Simulation summary

monoclinic tungsten diphosphide, sheared by +3% between the [010] and [001] axes
functional: r²SCAN
calculated band gap: 0.00 eV
experimental value: unstrained WP2 (Cmc21): band gap 0 eV (a metal, no gap)

B2NP (P3m1)
functional: RPBE
electron effective mass: 0.42 m_0

GeSb2Se4 (R-3m)
functional: r²SCAN
remark: doubtful: it includes the strain energy of another functional's geometry
total energy with respect to the I-4m2 structure: 161.3 meV atom⁻¹

As1 Sc1 Se2 Te1 (R3m), same cell size and shape as ScSbSe2Te
functional: PET-OMat-S+D3(BJ) (machine-learned potential)
remark: without LO-TO splitting
highest optical phonon frequency at Γ: 246 1/cm

ordered GaSb0.5As0.5 (P-4m2), biaxial ε∥ = -1.5%, (100) plane
functional: LDA
c-axis length: 17.20 angstrom
density: 5.723 g/cc
mean NN distance: 2.497 angstrom
distance from arsenic to the closest atom in its first coordination shell: 2.445 angstrom
maximum distance from As to its first-shell neighbors: 2.468 angstrom
strain component in the direction normal to (100): 0.981 %

lithium manganese dioxide (P2/c), P = 6 GPa
functional: PBE
maximum distance from Li to its first-shell neighbors: 2.262 angstrom
(V − V0)/V0: -5.574 %

Bi1 Ge2 Sb3 Se8 (Cm)
functional: rev-vdW-DF2
calculated band gap: 0.00 eV

ordered Si0.5Ge0.5 (Pmma)
functional: PET-MAD-S 1.6 (machine-learned potential)
volume: 21.4 Å3/atom

Al1 Bi3 O6 (R3)
functional: PBE
electron effective mass: 1.56 m_0

ordered W0.5Mo0.5SSe (Pm)
functional: HSE06@PBE
calculated smallest valence-to-conduction band gap at the same k-point: 1.916 eV
experimental value: W0.5Mo0.5SSe (alloy, P63/mmc): optical gap 1.74 eV (nanostructure, UV-Vis absorbance)

Ca3Mn2O7 (Cmc21), +3% uniaxial strain along [001]
functional: r²SCAN
electron effective mass: 0.65 m_0

divanadium trioxide (R-3m)
functional: LDA
heat of formation: -2.15 eV per atom
experimental value: V2O3 (hexagonal, R-3c): formation enthalpy -1218.8 kJ/mol (298 K)

Fe3CoPdNi (Cm), +2.4% uniaxial strain along [001], other dimensions held
functional: PBEsol
mean NN distance: 2.510 angstrom
distance from nickel to the closest atom in its first coordination shell: 2.503 angstrom
maximum distance from Ni to its first-shell neighbors: 2.700 angstrom

cotunnite (PbCl2) (Pnma), +3.6% biaxial strain in the (010) plane
functional: PBEsol
remark: without LO-TO splitting
highest optical phonon frequency at Γ: 219 1/cm

ordered Cd0.5Zn0.5In2O4 (F-43m)
functional: MACE-MPA-0+D3(BJ) (machine-learned potential)
shear modulus (VRH average): 48.56 GPa
Young's modulus E in the Hill approximation: 130.3 GPa
elastic tensor component C11: 182.5 GPa
elastic tensor component C12: 114.3 GPa
elastic tensor component C44: 61.55 GPa
ν (Hill average): 0.342

ordered Ga0.6Al0.4P0.6As0.4 (R3m)
functional: PBEsol
electron effective mass: 0.35 m_0